Computed values

formula & symmetry & system & method & remark & result & experiment \\
\hline
YCa$_{2}$SrSe$_{4}$ & #10 & neutral Y antisite on the Ca site (site 1 of 2), 32-atom supercell, elemental reference states & HSE06 & doubtful: it includes the strain energy of another functional's geometry & formation enthalpy 0.62 eV & - \\
AlCoFe$_{4}$ & - & film with its surfaces parallel to the (110) planes, about 8 Å thick, with tin in place of the outermost aluminum & HSE06 & doubtful: the cells may be in different spin or electronic states, so their differences needn't come from the stated change & N(E) within ~0.2 eV of E$_{F}$ 0.336 states/eV per atom; electron spin polarization in an energy window around E$_{F}$ -9.63 % & - \\
AgBa & #62 & - & r2SCAN & - & formation enthalpy -0.27 eV atom⁻¹ & - \\
SnCaBr$_{4}$ & #12 & neutral Ca-site vacancy, 36-atom supercell & HSE06 & - & theoretical largest eigenvalue gap in the neighborhood of the Fermi level 1.759 eV; theoretical energy gap between occupied and unoccupied states 1.064 eV & - \\
Pd$_{3}$Hf$_{5}$(110) surface & #123 & 11.4 Å thick film & r2SCAN & - & N(E) within ~0.2 eV of E$_{F}$ 0.782 states/eV per atom & - \\
Sb$_{4}$SeTe$_{5}$ & #8 & I dopant on a Te site (site 3 of 5), 1 out of 15 & HSE06+D3(BJ) & - & theoretical largest eigenvalue gap in the neighborhood of the Fermi level 0.209 eV; theoretical energy gap between occupied and unoccupied states 0.000 eV & - \\
Ti$_{7}$CN$_{6}$ & #12 & neutral Ti-site vacancy (site 3 of 4), 42-atom supercell & r2SCAN+rVV10 & - & N(E) within ~0.4 eV of E$_{F}$ 0.317 states/eV per atom & - \\
GaCu$_{2}$Ti$_{3}$ & #123 & - & LDA & - & N(E) within ~0.4 eV of E$_{F}$ 1.039 states/eV per atom & - \\
TaNb2AlB8 & P6/mmm & W substituting for Ta, 1 in 4 & r2SCAN & - & N(E) within ~0.4 eV of E$_{F}$ 0.248 states/eV per atom & - \\
GaAlMn$_{2}$Ge$_{2}$ & #74 & - & HSE06 & - & theoretical band gap E$_{g}$ 0.00 eV & - \\
tantalum arsenide & #109 & - & r2SCAN & - & unit-cell parameter a 3.438 Å; c-axis length 11.74 Å & a = 3.437, c = 11.656 Å (body-centred tetragonal, earlier structural studies) \\
Pt$_{4}$Rh$_{4}$Ru(100) surface & #139 & 12.2 Å thick film & r2SCAN & - & WF 4.82 eV & - \\
WTa$_{2}$Si$_{2}$ & #127 & neutral Ta-site vacancy, 30-atom supercell, elemental reference states & HSE06 & doubtful: it includes the strain energy of another functional's geometry & formation enthalpy 1.88 eV & - \\
Al$_{4}$Ni$_{2}$PtRu & #123 & neutral Ni-site vacancy (site 1 of 2), 32-atom supercell & HSE06 & - & N(E) within ~0.4 eV of E$_{F}$ 0.276 states/eV per atom & - \\
rutile-type iridium oxide & - & neutral O-site vacancy, 24-atom cell, Ir-rich growth conditions & PBEsol & - & formation enthalpy 2.25 eV & - \\
RuV$_{4}$Nb & #38 & - & r2SCAN & - & reflectivity at 589 nm 62.84 %; refractive index n (λ = 589 nm) 3.441; extinction coefficient κ (λ = 589 nm) 4.161; refractive index n (λ = 193 nm) 0.923; extinction coefficient κ (λ = 193 nm) 2.652 & - \\